Simulation summary

At the SevenNet-0 (machine-learned potential) level, NiCu2In4 [R-3m] shows a Hill shear modulus of 16.56 GPa, an E_VRH of 46.18 GPa, a c11 of 90.91 GPa, a c12 of 65.77 GPa, a c13 of 62.19 GPa and a c33 of 92.77 GPa.
At the HSE06 level, AgScI4 [I-4] (at 3 GPa) shows a computed bandgap energy of 3.4 eV.
At the PBEsol+U level, ZnSrO2 [R-3m, #166] shows a static relative permittivity of 7.
Experiment gives unstrained PbSe (rocksalt, Fm-3m) a smallest direct gap of 0.29 eV (300 K, direct). According to HSE06, B1 PbSe (shear strain of +3% between the [110] and [001] directions) has a computed minimum direct energy gap of 0.767 eV, a total energy per atom referenced to zero strain of 1.571 meV/atom and a τ_shear of 0.571 GPa.
According to HSE06, BiLi2K [Pmmn, #59] has a ΔHf of -0.6 eV atom⁻¹.
According to HSE06, MgHg2Te3 [Imm2] has a mean atomic volume of 35 Å^3/atom.
According to LDA, ZnCu2Ir [I4/mmm, #139] (constrained to the IrRh2Zn lattice) has a computed bandgap energy of 0.0 eV.
According to r²SCAN, CoNi2In2 [P3m1] (remark: doubtful) has an incompressibility of 115 GPa.
When unstrained CaF2 (fluorite, Fm-3m) is measured, the smallest direct gap is 11.7 eV (single crystal, Γ15-Γ1 interband transition, above exciton peak, reflection spectra). At the HSE06 level, CaF2 [Fm-3m, #225] (under biaxial strain of +3% in the (110) plane) shows a computed minimum direct energy gap of 9.319 eV.
As measured, unstrained HgTe (F-43m) has a volume of 33.50 Å³/atom (diffraction). According to PET-MAD-S 1.6+D3(BJ) (machine-learned potential), HgTe [F-43m, #216] (under biaxial strain of -1.2% in the (001) plane) has a mean atomic volume of 35 Å^3/atom.
At the PBEsol level, Al3Cu2Ru [P4/mmm, #123] shows a (ρλ)_ab of 13.13 10⁻¹⁶ Ω m², a ρ0λ along c of 21.91 10⁻¹⁶ Ω m², a Poisson's ratio (Voigt–Reuss–Hill average) of 0.269, a longitudinal wave velocity of the polycrystalline aggregate of 6.414 km/s, a polycrystalline transverse sound velocity of 3.608 km/s and a Debye characteristic temperature from elastic data of 508.0 K.
According to HISS+SOC, Re3Si4 [I4/mmm, #139] has a computed bandgap energy of 0.0 eV.
According to LDA, ZrAgPO5 [C2/c, #15] has a conduction-band effective mass of 0.55 m_e.
According to PBEsol, Mo2ZrC2 [Immm, #71] has a ΔHf of -0.4 eV atom⁻¹.
At the SevenNet-l3i5 (machine-learned potential) level, ordered Zn0.4Hg0.6Te [I-4m2, #119] shows a ΔHf of -0.3 eV atom⁻¹.
In the lab, SrHfO3 (Pnma) shows a band gap of 6.1 eV (film, spectroscopic ellipsometry). At the TPSSh level, SrHfO3 [Cmcm] (+2% biaxial strain in the (001) plane) shows a computed minimum direct energy gap of 5.028 eV.
At the GW (G₀W₀@r²SCAN) level, Zn3S2Te [Imm2, #44] shows a computed bandgap energy of 2.5 eV.
At the PBEsol level, Mg2ScTaO6 [R3] (+1.5% biaxial strain in the (0001) plane) (remark: without LO-TO splitting) shows a top zone-centre optical mode of 764 cm⁻¹.
According to PBEsol, Co3FeCr2Ta6 [Immm, #71] has a computed bandgap energy of 0.0 eV.
According to PBEsol, SnCdLi2S4 [I-42m, #121] (under biaxial strain of -1.5% in the (001) plane) has a total energy per atom referenced to zero strain of 1.771 meV/atom and an average in-plane normal stress (+ tensile, − compressive) of -0.866 GPa.
At the MACE-MPA-0 (machine-learned potential) level, Zr4N3O [Cmmm] (remark: without LO-TO splitting) shows a top zone-centre optical mode of 563 cm⁻¹.
At the PBEsol level, MgSr5S6 [C2/m, #12] (-1.2% uniaxial deformation along [010]) shows a total energy per atom referenced to zero strain of 0.884 meV/atom and a σ_uniaxial (tensile > 0) of -0.942 GPa.
At the PBEsol level, Pb4SSe2Te [P4/mmm, #123] shows a Hill shear modulus of 28.80 GPa, an E_VRH of 72.90 GPa, a c11 of 88.28 GPa, a c12 of 55.30 GPa, a c13 of 10.56 GPa and a c33 of 137.2 GPa.
At the PBEsol+DMFT level, delafossite CuAlO2 [R-3m] shows a largest persistent d-electron local moment in the paramagnet of 0.000 Bohr magnetons and a max. instantaneous d moment of 0.365 Bohr magnetons.
According to HSE06, Ga3Ru2 [I4/mmm, #139] (constrained to the Ru2Al3 lattice) has a computed bandgap energy of 0.0 eV.
According to PET-OMat-S (machine-learned potential), Al4YZn [P-3m1, #164] (remark: without LO-TO splitting) has a top zone-centre optical mode of 408 cm⁻¹.
According to r²SCAN, Ga2Cd3 [P-3m1, #164] (remark: without LO-TO splitting) has a top zone-centre optical mode of 139 cm⁻¹.
At the PBEsol level, CdSnF6 [Fm-3m] shows a min. optical phonon freq. at Γ (imag. as negative) of -50.80 cm⁻¹, a one-third of the trace of the high-frequency dielectric tensor of 2.113, a n∞ (orientational average) of 1.454 and an extraordinary minus ordinary refractive index of 0.000.
According to MACE-MPA-0 (machine-learned potential), AlRuTi [P-62m, #189] has an incompressibility of 144 GPa.
At the SevenNet-l3i5 (machine-learned potential) level, HfNb2C3 [P-3m1] shows a ΔHf of -0.7 eV atom⁻¹.
At the EAM (force field) level, PtAg2Cu3 [P-6m2] shows an incompressibility of 110 GPa.
According to PBEsol, Bi2LaO4Br [P4/mmm, #123] (+1.6% uniaxial deformation along [100]) has a mean atomic volume of 18 Å^3/atom.